Computed values

compound  space group  case  method  remark  result  experiment
ScInGaN3  P3m1  -  PBEsol  -  lowest optical phonon at the zone centre (negative if imaginary) 110.2 cm⁻¹; mean electronic relative permittivity 9.469; long-wavelength refractive index (mean over directions) 3.077  -
GaAlN₂  P3m1  +3.6% biaxial strain in the (0001) plane  PBE  -  volume 11.9 Å³/atom  -
AlInGa₆Sb₈  F4̄3m  +1% biaxial strain in the (110) plane  PET-OMat-S (machine-learned potential)  -  volume 31.3 Å³/atom  -
CdSnP2  P3m1  -  PBEsol  -  calculated band gap 0.00 eV  CdSnP2 (chalcopyrite, I-42d): band gap 1.15 eV
PdCo  R3̄m  -  PBEsol  not the ground state  volume 12.7 Å³/atom  -
LiNbO3-type MgSiO₃  -  -  MACE-MPA-0 (machine-learned potential)  without LO-TO splitting  highest zone-center phonon 823 cm-1  MgSiO3 (R-3): highest zone-centre phonon 802 cm⁻¹ (powder, 293 K, Raman spectroscopy)
Y₆MnCoSn  Immm  -  PBE  -  lattice constant a 9.499 Å; lattice constant b 9.574 Å; lattice constant c 10.18 Å  -
InGaSb₂  P3m1  -  PET-OMat-S (machine-learned potential)  without LO-TO splitting  highest zone-center phonon 189 cm-1  -
SiGe  Pmma  +3% biaxial strain in the (010) plane  Tersoff (force field)  -  volume 22.2 Å³/atom  -
TaVS5  I4mm  -  PBE  -  density 2.904 g/cm³; mean distance to the nearest neighbour 2.241 Å; lattice constant a 6.330 Å; lattice constant c 11.19 Å; mean distance from the S site to its 2 nearest neighbours 2.293 Å  -
WGeSi  I4mm  -  MACE-MPA-0 (machine-learned potential)  -  formation energy -0.13 eV/atom  -
AuAg₃In₂  P6̄m2  +2.4% biaxial strain in the (0001) plane  PBEsol  -  density of states within about 0.2 eV of the Fermi level 0.222 states/eV per atom; energy relative to the unstrained cell 13.54 meV/atom; mean in-plane stress, positive in tension 4.822 GPa  -
Pt₄SiGe₃  Pm  -2.4% biaxial strain in the (001) plane  PET-OMat-S (machine-learned potential)  -  volume 18.2 Å³/atom  -
SrSn₂As₂  R3̄m  -1.6% biaxial strain in the (0001) plane  MACE-MPA-0 (machine-learned potential)  -  lowest optical phonon at the zone centre (negative if imaginary) 57.35 cm⁻¹  -
P  -  2D form  r²SCAN  -  ionization potential 5.08 eV  -
Mn₂CoSn  F4̄3m  -  PBE  -  volume 14.4 Å³/atom  -